When O₇SSn₄ in No. 146 is calculated with HSE06, the photon energy at which the absorption coefficient reaches 10 μm⁻¹ is 3.750 eV, the reflectance R at λ = 589 nm is 16.90 %, the refractive index at a wavelength of 589 nm is 2.380, the optical extinction coefficient at a wavelength of 589 nm is 0.179, the refractive index at a wavelength of 193 nm is 2.269 and the optical extinction coefficient at a wavelength of 193 nm is 0.979.
We ran PBEsol on Al₄N₅Sc in No. 71 (under biaxial strain of -3.6% in the (001) plane, other dimensions fixed) and found that its photon energy at which the absorption coefficient reaches 10 μm⁻¹ is 3.922 eV, its reflectance R at λ = 589 nm is 20.67 %, its refractive index at a wavelength of 589 nm is 2.666, its optical extinction coefficient at a wavelength of 589 nm is 0.061, its refractive index at a wavelength of 193 nm is 2.783 and its optical extinction coefficient at a wavelength of 193 nm is 0.687. Measurements on Al0.8Sc0.2N (wurtzite, P63mc) find a refractive index of 2.124 (film, at 1550 nm, in the basal plane, prism coupling).
When CdSc2SnO6 in R3 is calculated with r2SCANh, the photon energy at which the absorption coefficient reaches 10 μm⁻¹ is 5.155 eV, the reflectance R at λ = 589 nm is 11.45 %, the refractive index at a wavelength of 589 nm is 2.023, the optical extinction coefficient at a wavelength of 589 nm is 0.000, the refractive index at a wavelength of 193 nm is 2.660 and the optical extinction coefficient at a wavelength of 193 nm is 0.622.
When Cs6OTe2 in P-3m1 (at 0.5 GPa) is calculated with HSE06, the photon energy at which the absorption coefficient reaches 10 μm⁻¹ is 3.345 eV, the reflectance R at λ = 589 nm is 13.29 %, the refractive index at a wavelength of 589 nm is 2.147, the optical extinction coefficient at a wavelength of 589 nm is 0.000, the refractive index at a wavelength of 193 nm is 1.349 and the optical extinction coefficient at a wavelength of 193 nm is 1.066.
When As₄S₃Se₂ in No. 15 is calculated with r2SCAN+rVV10, the photon energy at which the absorption coefficient reaches 10 μm⁻¹ is 1.746 eV, the reflectance R at λ = 589 nm is 35.23 %, the refractive index at a wavelength of 589 nm is 3.673, the refractive index at a wavelength of 193 nm is 1.934 and the optical extinction coefficient at a wavelength of 193 nm is 1.786.
When Ca₂CsKP₂ in No. 99 is calculated with MVS, the photon energy at which the absorption coefficient reaches 10 μm⁻¹ is 2.940 eV, the reflectance R at λ = 589 nm is 18.72 %, the refractive index at a wavelength of 589 nm is 2.525, the optical extinction coefficient at a wavelength of 589 nm is 0.000, the refractive index at a wavelength of 193 nm is 1.014 and the optical extinction coefficient at a wavelength of 193 nm is 1.377.
When Ag₂HfO₆Te in No. 146 is calculated with r2SCANh, the photon energy at which the absorption coefficient reaches 10 μm⁻¹ is 3.964 eV, the reflectance R at λ = 589 nm is 12.27 %, the refractive index at a wavelength of 589 nm is 2.078, the optical extinction coefficient at a wavelength of 589 nm is 0.006, the refractive index at a wavelength of 193 nm is 2.287 and the optical extinction coefficient at a wavelength of 193 nm is 0.567.
When AlCuS₂ in No. 31 is calculated with LDA, the photon energy at which the absorption coefficient reaches 10 μm⁻¹ is 2.370 eV, the reflectance R at λ = 589 nm is 27.45 %, the refractive index at a wavelength of 589 nm is 3.160, the optical extinction coefficient at a wavelength of 589 nm is 0.341 and the refractive index at a wavelength of 193 nm is 2.616. When AlCuS2 (chalcopyrite, I-42d) is measured, the refractive index is 2.4.